Calculated properties

Ta₂GaC (No. 160) / HSE06 (remark: without LO-TO splitting) / maximum zone-center phonon frequency (no LO-TO splitting): 685 cm-1
CdCuOS (P4/nmm), +1.5% biaxial strain in the (100) plane / HSE06 / calculated bandgap energy: 0.00 eV
Ba2CuS3 (Immm) / LDA / atomic volume: 25.1 Å³ per atom
KNaCs₂Se₂ (No. 99) / r2SCAN+D3(BJ) / atomic volume: 39.1 Å³ per atom
tetragonal Cu₃AsS₄, uniaxially strained by +2% along [100] / r2SCAN / calculated bandgap energy: 0.00 eV; vs experiment: unstrained Cu3AsS4 (I-42m): band gap 1.2 eV
Cu₂ScAlCl₈ (No. 5) / PBEsol (remark: doubtful: it relaxed to a cell whose proportions differ from the given one's by over 8%) / ΔHf: -1.35 eV/atom
La₂LuZr₃Ga₄ (No. 21) / r2SCAN / DOS within ~0.4 eV of EF: 0.996 states/eV per atom / Voigt–Reuss–Hill shear modulus: 36.71 GPa / Hill Young's modulus EH: 94.59 GPa / max. Γ phonon freq. (computed cell): 217.9 cm-1 / formation energy referenced to the I4/mmm phases of LaLu₂Ga₂ and LaZr₂Ga₂: 17.02 meV atom⁻¹ / Voigt-Reuss-Hill Poisson ratio ν_VRH: 0.288
La2SiO5 (I41/amd) / GW (G0W0@PBEsol) / calculated smallest valence-to-conduction band gap at the same k-point: 4.027 eV